DFT results

According to r2SCAN meta-GGA, Cd$_{6}$Te$_{5}$Se in #8 (+1.5% (010) biaxial strain) has a volume of 34.7 Å³/atom.

At the r2SCAN meta-GGA level, ZnBa$_{2}$SeO$_{6}$ in #225 shows a volume of 12.7 Å³/atom.

At the DFT (PBEsol) level, beta-ditantalum hydride shows a volume of 12.7 Å³/atom.

At the DFT (PBEsol) level, SnZnCo$_{2}$ in #225 (+2.4% (110) biaxial strain) shows a volume of 13.3 Å³/atom.

According to r2SCAN meta-GGA, CsHO in Cmc21 has a volume of 18.5 Å³/atom.

At the DFT-LDA level, InPt$_{2}$Mg in #123 shows a volume of 16.2 Å³/atom.

According to HSE06 hybrid DFT, Ga$_{3}$B$_{2}$P$_{5}$ in #44 has a volume of 16.5 Å³/atom.

According to r2SCAN+D3(BJ)-ATM, sodium orthotantalate in #12 has a volume of 11.6 Å³/atom.

According to DFT-LDA, CdC2N2Se2 in C2/c has a volume of 17.7 Å³/atom.

According to DFT (PBEsol), D019 Ir$_{3}$Mo (+2.4% (11$\bar{2}$0) biaxial strain) has a volume of 14.7 Å³/atom. When unstrained Ir3Mo (P63/mmc) is measured, the volume is 14.29 Å³/atom (diffraction).

At the HISS level, AlCuTiPt in #131 (remark: doubtful) shows a volume of 14.2 Å³/atom.

According to WC, GaBa$_{2}$SbO$_{6}$ in #225 has a volume of 13.3 Å³/atom.